Calculated properties

| compound | space group | system | theory | remark | result | lab value |
|---|---|---|---|---|---|---|
| Sr4AsBiO | I4mm, #107 | - | MACE-MPA-0+D3(BJ) (machine-learned potential) | - | GH 26.03 GPa; Hill-averaged Young's modulus 65.12 GPa; elastic constant C11 80.93 GPa; elastic constant C12 31.11 GPa; elastic constant C13 21.94 GPa; elastic constant C33 80.82 GPa | - |
| Na2HgBr2Cl2 | Cmmm, #65 | - | AM05 | - | theoretical band-gap energy 1.86 eV | - |
| CdLa3O | Pm-3m, #221 | - | SG4 | - | compression modulus 68 GPa | - |
| YCdInO4 | R3m, #160 | - | DFT-PBEsol | - | compression modulus 129 GPa | - |
| A15 V3Sn | - | -1.5% [110] uniaxial strain | DFT-PBEsol | - | atomic volume 14.7 Å^3/atom | unstrained V3Sn (Pm-3n): volume = 15.23 Å³/atom (diffraction) |
| ZrPd3 | I4/mmm, #139 | with the lattice vectors of TaPd3 | DFT-HSE06 | - | electronic density of states near the Fermi level (within about 0.2 eV) 0.255 states/eV per atom; average electron speed at the Fermi level 6.991 10⁵ m/s | - |
| TiAgAl5 | P4/mmm, #123 | - | mBEEF | - | formation energy per atom -0.17 eV atom⁻¹ | - |
| ScTiNbAu | P4mm, #99 | - | PET-OMat-S (machine-learned potential) | - | formation energy per atom -0.27 eV atom⁻¹ | - |
| LiSi2P3 | Imm2 | - | DFT-PBEsol | - | atomic volume 18.8 Å^3/atom | - |
| YMoGe | P4/nmm, #129 | - | r2SCAN+rVV10 | - | electronic density of states near the Fermi level (within about 0.2 eV) 0.572 states/eV per atom; spin polarisation of the electronic states near the Fermi level -47.97 %; highest spin magnetic moment among all atomic sites 0.170 μB | - |
| cuprite (Cu2O) | - | external pressure of 2 GPa | DFT-r2SCAN | without LO-TO splitting | top zone-centre optical mode 662 cm⁻¹ | Cu2O (Pn-3m) at ambient pressure: highest zone-centre phonon = 79 meV (Γ4- (Γ15-) mode) |
| LaYAgZn | P4mm, #99 | - | PET-MAD-S 1.6 (machine-learned potential) | - | compression modulus 54 GPa | - |
| WZrS2Se2 | P3m1 | +0.8% biaxial strain in the (0001) plane | rVV10 | - | electronic density of states near the Fermi level (within about 0.2 eV) 0.330 states/eV per atom; E_strain 1.705 meV/atom; mean in-plane normal stress in the tension-positive convention 1.501 GPa | - |
| BaSrAgBi | F-43m | at 6 GPa | DFT-PBEsol | without LO-TO splitting | top zone-centre optical mode 120 cm⁻¹ | - |
| Hf3ZrC4 | P-6m2, #187 | - | DFT-r2SCAN | - | atomic volume 12.6 Å^3/atom | - |
| Ga2AsSb | P3m1, #156 | - | Hartree-Fock | - | theoretical Eg (direct) 5.362 eV | GaAs0.5Sb0.5 (alloy, F-43m): band gap = 0.81 eV |
| SnSiO4 | Cmmm | - | DFT-HSE06 | - | theoretical band-gap energy 4.11 eV | - |
| HfVO4 | I4_1md, #109 | - | DFT (LDA) | - | net magnetic moment μ 0.17 μB/atom | - |
| SnGe5N8 | F-43m, #216 | (001) in-plane biaxial strain of -0.8% | DFT-r2SCAN | - | lowest Γ-point phonon frequency excluding acoustic modes (imaginary reported as negative) 152.9 cm⁻¹; Tr(κL)/3 at 300 K 33.63 W/mK; phonon thermal conductivity perpendicular to the c-axis at 300 K 32.98 W/mK; c-axis lattice thermal conductivity at 300 K 34.92 W/mK; direction-averaged lattice contribution to the thermal conductivity at 300 K with every element isotopically pure 35.40 W/mK | - |
| AlSiS | R-3m, #166 | external pressure of 4 GPa | r2SCAN+D3(BJ) | without LO-TO splitting | top zone-centre optical mode 550 cm⁻¹ | - |
| Fr2Ag3I2Br3 | C2/m, #12 | - | DFT-PBEsol | - | atomic volume 35.1 Å^3/atom | - |
| TiSiO4 | Cmmm, #65 | - | N12 | - | conduction-band effective mass 0.94 m_e | - |
| CuInAu2Sn2 | R3m | - | HSEsol | - | atomic volume 21.5 Å^3/atom | - |
| AsGa2Al2N5 | R3m, #160 | - | DFT-HSE06 | - | atomic volume 11.7 Å^3/atom | - |
| OsSb4 | C222_1, #20 | - | DFT-r2SCAN | - | atomic volume 25.7 Å^3/atom | - |
| Pb2Sn2S3Se | R-3m, #166 | -4.5% [0001] uniaxial strain | DFT-r2SCAN | - | lowest Γ-point phonon frequency excluding acoustic modes (imaginary reported as negative) -59.74 cm⁻¹ | - |
| CaCuSn | P4/nmm, #129 | - | HISS | without LO-TO splitting | top zone-centre optical mode 194 cm⁻¹ | - |
| Pb4O2F2IBr | Cmm2, #35 | - | r2SCAN+rVV10 | - | formation energy per atom -1.73 eV atom⁻¹ | - |
| In3ScAl2Sb6 | Pmm2, #25 | - | DFT-PBEsol | - | hole effective mass (harmonic mean over directions) 0.133 m_e | - |
| Rh2Co4AlGa5 | I4/mmm | - | optB86b-vdW | doubtful: it includes the strain energy of another functional's geometry | formation energy per atom -0.47 eV atom⁻¹ | - |
| Ru5Al | P-62m, #189 | - | DFT-PBEsol | - | bulk resistivity at room temperature 54.9 uOhm cm | - |
| CaSbN | P2_1/m, #11 | - | PET-OMAD-S (machine-learned potential) | - | formation energy per atom -0.65 eV atom⁻¹ | - |